Simulation summary

Formula; Space group; Case; Functional; Remark; Workfunction [eV]; measured
α-hafnium; -; (10-10) surface plane, 5.5 Å film; PBE; -; 4.0; Hf (P63/mmc): work function = 3.9 eV (commercially pure, 0.2-3% Zr)
NbWSe4; Cm, no. 8; 2D slab, 2 layers; r2SCAN+D3(BJ); -; 5.5; -
TiNbRu4Al2; R-3m, no. 166; (10-10) surface plane, 5.0 Å film; r2SCAN; -; 4.2; -
Mg2ZnPd; Fm-3m, no. 225; (110) surface plane, 9.1 Å film; PBE; -; 3.8; -
Ni2MgSn; Fm-3m; (110) surface, 8.6 Å film; PBE; -; 4.2; -
RuIr; P-6m2, no. 187; (11-20) surface plane, 8.1 Å film; PBEsol; -; 4.9; -
FeCo2; -; (0001) surface slab, about 12 Å thick ({111} on the underlying cubic axes); PBE; -; 4.9; -
silver; -; (001) surface slab, about 10 Å thick, with Ni for the outermost Ag; PBE; -; 4.6; -
W; Im-3m; (110) surface, 4.5 Å film; LDA; -; 4.8; work function = 5.25 eV (bcc, single crystal, (110) face, field emission retarding potential)
WTe2; Pmn21; sheet, 2 layers; PBE+D3(BJ); -; 4.4; WTe2 (Pmn21): work function = 4.9 eV ((001) face, laser ARPES)
2H-LiNbS2; -; (10-10) surface plane, 14.4 Å film; PBEsol; -; 4.7; -
ordered Ta0.5Nb0.5P; Imm2, no. 44; (010) surface plane, 6.7 Å film; PBE; -; 4.7; -
ScTaFeCo; P4mm, no. 99; (110) surface plane, 8.7 Å film; r2SCAN; doubtful; 4.1; -
ordered Hf0.5Zr0.5Zn; P4mm, no. 99; (110) surface plane, 8.7 Å film; PBE; -; 3.8; -
Fe4S2TeSe; -; 2D slab; PBE; doubtful; 4.8; -
titanium aluminide; P4/nmm, no. 129; (100) surface plane, 9.8 Å film; r2SCAN+rVV10; -; 3.5; -
AuCuSn2; P-3m1, no. 164; (11-20) surface plane, 4.3 Å film; PBEsol; -; 4.5; -
PdSeS; Pca21, no. 29; (100) surface plane, 11.4 Å film; r2SCAN; -; 5.2; -
CrNbC2; P-6m2, no. 187; (11-20) surface plane, 5.8 Å film; PBE; doubtful; 3.8; -
GeSb2Te4; -; Si substituting for Sb (site 2 of 2) in a sheet, 12.5% Si; PBEsol; doubtful; 4.7; -
CoNiSi2; Pmc21, no. 26; (010) surface plane, 17.2 Å film; rev-vdW-DF2; -; 4.5; -
MnP-type nickel monosilicide; Pnma, no. 62; (001) surface plane, 11.2 Å film; revPBE; -; 4.4; NiSi (Pnma): work function = 4.84 eV (approximate value)
W2MoSi6; C222, no. 21; (001) surface plane, 6.6 Å film; PBEsol; -; 4.4; -
TaGe2; P6222; (0001) surface, 11.2 Å film; PBE; -; 4.3; -
NiAs-type CrSe; P63/mmc; (10-10) surface, 13.1 Å film; BLYP; not the ground state; 4.2; -
Fe3Co2Ni; Cmmm; (010) surface, 11.7 Å film; r2SCAN+rVV10; -; 4.9; -
ordered GeS1.5Se0.5; -; substitutional P on the S site (site 1 of 3) in a sheet, 16.7% P; PBE; doubtful; 5.8; -
ordered Al0.5Ga0.5N; R-3m, no. 166; (10-10) surface plane, 5.1 Å film; PBE; -; 4.0; -
TaTiRu2; Pmma, no. 51; (100) surface plane, 6.6 Å film; PBEsol; -; 4.7; -
RuIrSi2; P4/mmm, no. 123; (110) surface plane, 19.0 Å film; PBEsol; -; 4.9; -
HfPtSe2Te2; Pm, no. 6; 2D slab, 1 layer; PBE+D3(BJ); doubtful; 4.9; -
ZrTiSn2Se8; P2/m; sheet, 2 layers; WC+SOC; -; 5.7; -